How well do first-principles methods describe chalcopyrite CuAlS2 (I-42d)?

Bulk modulus: calculated: LDA 98.6 GPa; revTPSS 85.3 GPa; optB86b-vdW 85 GPa; B3LYP 72 GPa; r2SCAN 88 GPa; r2SCAN+D3 92 GPa; PET-OMat, Reuss's bound at 300 K, on a structure that the potential relaxed and DFT didn't 80.5 GPa; HSE06 80.9 GPa; PBEsol 90.75 GPa; SCAN 89.6 GPa; vdW-DF3-opt2 85.2 GPa; PBE0 81.8 GPa; PBEsol, Reuss's bound at 300 K, on the crystal relaxed again in that 87.9 GPa; PET-MAD, Reuss's bound at 300 K, on a structure that the potential relaxed and DFT didn't 78.9 GPa | lab: 94 GPa (chalcopyrite)
Static dielectric constant: calculated: PBEsol 8.8; r2SCAN 7.916; r2SCANh 7.5; PBE 8.67; r2SCAN+D3(BJ) 7.859; HSE06 7.4 | lab: 7.78 (average over crystal directions); 7
Lattice constant a: calculated: r2SCAN 5.293 Å; vdW-DF-cx 5.283 Å; LAK 5.379 Å; HSE06 5.338 Å; r2SCAN-L 5.301 Å; PBE 5.337 Å; optB88-vdW 5.336 Å; vdW-DF2 5.486 Å; revPBE+D3 5.239 Å; PBEsol 5.258 Å; r2SCAN0 5.319 Å; PBE0 5.335 Å; rev-vdW-DF2 5.311 Å; LDA 5.202 Å | lab: 5.323 Å
Lattice constant c: calculated: MS2 10.48 Å; r2SCAN+D4 10.44 Å; PBEsol 10.46 Å; r2SCAN0 10.44 Å; PBE0 10.48 Å; RPBE 10.64 Å; vdW-DF2 10.71 Å; r2SCAN 10.47 Å; r2SCAN-L 10.46 Å; LDA 10.38 Å; vdW-DF3-opt2 10.5 Å; revPBE+D3 10.38 Å; HSE06 10.48 Å; rev-vdW-DF2 10.51 Å | lab: 10.42 Å (chalcopyrite)
Highest zone-center phonon (calculated without LO-TO splitting): calculated: HSE06 443.4 cm⁻¹; PBE 422.4 cm⁻¹; PBEsol 436.2 cm⁻¹; PET-OMAD-S (machine-learned potential) 431 cm⁻¹; LDA 445.2 cm⁻¹; r2SCAN+D3(BJ) 451.8 cm⁻¹; r2SCAN 442 cm⁻¹; HISS 455.3 cm⁻¹; r2SCANh 447 cm⁻¹ | lab: 446 cm⁻¹ (single crystal, 300 K, Raman scattering)
Band gap: calculated: BLYP 1.49 eV; r2SCAN 2.28 eV; MS2 2.17 eV; revPBE 1.60 eV; PBEsol+D3(BJ)+U 2.38 eV; LDA 1.81 eV; mBJ, on the r2SCAN structure 2.50 eV; mBJ 2.53 eV; vdW-DF3-opt1 1.72 eV; PBEsol0 3.72 eV; HSE06 with spin-orbit coupling 3.17 eV; PBE 1.65 eV; LAK, on the r2SCAN structure 2.55 eV; HSE03 2.90 eV | lab: 3.55 eV (as the free exciton's energy, at 10 or 77 K, by photoluminescence, on a single crystal); 3.4 eV; 3.49 eV (chalcopyrite, direct); 3.45 eV
Electron mass: calculated: PBEsol 0.203 m_e; LDA 0.189 m_e; rSCAN 0.227 m_e; PW91 0.209 m_e; GLLB-SC 0.239 m_e; PBEsol+D3(BJ) 0.419 m_e; HSE06 0.234 m_e; r2SCAN 0.395 m_e; r2SCAN, without spin-orbit coupling, over all directions 0.4 m_e; PBE 0.21 m_e; revPBE+D3(BJ) 0.209 m_e; PBE+D3(BJ) 0.202 m_e | lab: 0.12 m_e (single crystal, exciton reflectivity analysis)
Density: calculated: SCAN 3.52 g/cm³; HSE06 3.44 g/cm³; HSE06+D3 3.58 g/cm³; HSEsol 3.54 g/cm³; r2SCANh 3.49 g/cm³; r2SCAN 3.5 g/cm³; LDA 3.66 g/cm³; PBE 3.419 g/cm³; PBEsol 3.552 g/cm³; r2SCAN+rVV10 3.53 g/cm³ | lab: 3.47 g/cm³ (chalcopyrite); 3.45 g/cm³
Melting point: calculated: PBEsol 1302 K | lab: 1570 K; 1575 K
Volume: calculated: r2SCAN0 18.47 Å³/atom; vdW-DF3-opt1 18.18 Å³/atom; PBEsol 18.07 Å³/atom; PBE 18.78 Å³/atom; vdW-DF2 20.14 Å³/atom; PET-OMat-S (machine-learned potential) 18.7 Å³/atom; PBE0 18.64 Å³/atom; HSE06 18.67 Å³/atom; AFQMC on the volume (with the RPA's size correction and r2SCAN's curve) 18.49 Å³/atom; revPBE+D3 17.8 Å³/atom; CHGNet 0.3.0 (machine-learned potential) 18.72 Å³/atom; PET-OMat-S+D3(BJ) (machine-learned potential) 18.04 Å³/atom; r2SCAN, at 300 K with vibrations 18.55 Å³/atom; rev-vdW-DF2 18.54 Å³/atom | lab: 18.38 Å³/atom (diffraction); 18.57 Å³/atom (diffraction)